galena (PbS) (Fm-3m), P = 2 GPa
functional: PET-OMAD-S (machine-learned potential)
volume per atom: 25 A^3/atom
expt.: PbS (Fm-3m) at ambient pressure: volume 26.15 Å³/atom (diffraction)

B2 RuAl (Pm-3m), P = 12 GPa
functional: PET-OMAD-S (machine-learned potential)
bulk modulus B: 258 GPa
expt.: RuAl (Pm-3m) at ambient pressure: bulk modulus 208 GPa (polycrystal, experimental column of Table 8)

CsCl-type ScAu
functional: PBEsol
Poisson's ratio (Voigt–Reuss–Hill average): 0.348
polycrystalline P-wave velocity: 3.997 km/s
polycrystalline transverse sound velocity: 1.932 km/s
θD from the mean sound velocity: 242.9 K

cubic Ag2PtCl6 (Fm-3m)
functional: WC
directionally averaged hole effective mass (harmonic mean): 1.642 m₀

hexagonal ZrWAlC (P63mc)
functional: WC
volume per atom: 15 A^3/atom

cubic RbKTe (F-43m)
functional: PET-OMAD-S (machine-learned potential)
bulk modulus B: 12 GPa

trigonal Y3Mg2Tl (P-3m1)
functional: LDA
formation energy from the elements: -0.3 eV atom⁻¹

Nb3In (Fm-3m)
functional: PBEsol
bulk modulus B: 168 GPa

Ti3InGe (Pm-3m)
functional: PBEsol
Poisson's ratio (Voigt–Reuss–Hill average): 0.309

full-Heusler ScPt2Sn
functional: r2SCAN
DOS within ~0.2 eV of EF: 0.481 states/eV per atom
Fermi-surface average of vF: 6.904 10⁵ m/s

wurtzite CdTe (P63mc)
functional: RPBE
relative energy vs. the sphalerite-type polymorph: 4.26 meV per atom

trigonal Ti2CuAl (P3m1)
functional: PBEsol
DOS within ~0.2 eV of EF: 0.563 states/eV per atom
Fermi-surface average of vF: 2.723 10⁵ m/s
VRH shear modulus G: 52.97 GPa
Hill-averaged Young's modulus: 138.3 GPa
C11: 169.4 GPa
C12: 92.73 GPa